First-principles data

SnSi3 (P-4m2), at 0.5 GPa / PBEsol+SOC / lowest optical phonon at the zone centre (negative if imaginary) 85.24 cm⁻¹
L12 TiIr$_3$ (Pm-3m, cubic), at 20 GPa / PBEsol / volume 13.3 Å³/atom [measured: TiIr3 (Pm-3m) at ambient pressure: volume = 14.36 Å³/atom (diffraction)]
ZrV$_2$B$_2$ (I4/mmm, tetragonal) / PBEsol / volume 11.4 Å³/atom
LiAgGa$_2$S$_4$ (I-42m, tetragonal), -1.2% biaxial strain in the (001) plane / HISS (remark: without LO-TO splitting) / highest zone-center phonon 395 cm-1
TiIn$_6$ (Fm-3m, cubic), on the lattice of ZrIn6 / rMS-RPBEl (remark: doubtful) / largest spin moment on one atom 0.329 μB
Sc$_8$Zr$_2$ZnHg (I4/mmm, tetragonal) / r2SCAN+SOC / computed band gap 0.00 eV
Ti$_2$MoS$_4$Se$_2$ (P-6m2, hexagonal), on the lattice of W2MoS4Se2 / r2SCAN+D3(BJ) (remark: without LO-TO splitting) / highest zone-center phonon 442 cm-1
KIF$_2$ (P6$_3$/mmc, hexagonal), -3% biaxial strain in the (10-10) plane / PBEsol / lowest optical phonon at the zone centre (negative if imaginary) -34.90 cm⁻¹
Cd$_3$PBrI$_2$ (Pm, monoclinic), +1.5% uniaxial strain along [010] / PBEsol / lowest optical phonon at the zone centre (negative if imaginary) 23.82 cm⁻¹ / mean electronic relative permittivity 5.543 / long-wavelength refractive index (mean over directions) 2.354
TiV$_2$Ru (F-43m, cubic), at 3 GPa / PBEsol / density of states within about 0.2 eV of the Fermi level 1.102 states/eV per atom / mean Fermi velocity 3.918 10⁵ m/s
ZnHg$_3$S$_2$Te$_2$ (R3m, rhombohedral) / PET-MAD-S 1.6 (machine-learned potential) / elastic constant C44 12.19 GPa / Poisson's ratio (Hill average) 0.352 / longitudinal speed of sound in a polycrystal 3.081 km/s / transverse speed of sound in a polycrystal 1.473 km/s / elastic Debye temperature 160.6 K
1T-SnSe2 (P-3m1), +0.75% uniaxial strain along [1-100] / LDA / energy relative to the unstrained cell 0.378 meV/atom / uniaxial stress, positive in tension 0.638 GPa
Cs2Sn2Br2Cl3I (Amm2) / HSE06 / electron effective mass 0.22 m_e
WC-type MoN / MS2 / density of states within about 0.2 eV of the Fermi level 0.549 states/eV per atom / mean Fermi velocity 6.352 10⁵ m/s
Al$_2$B$_6$N$_5$P$_3$ (P3m1, trigonal) / HSE06 / volume 9.2 Å³/atom
Lu$_2$Pd$_2$Ge (Immm, orthorhombic) / MACE-MPA-0 (machine-learned potential) / shear modulus (Hill average) 31.18 GPa / Young's modulus (Hill average) 85.02 GPa / Poisson's ratio (Hill average) 0.363 / longitudinal speed of sound in a polycrystal 3.695 km/s / transverse speed of sound in a polycrystal 1.712 km/s / elastic Debye temperature 212.1 K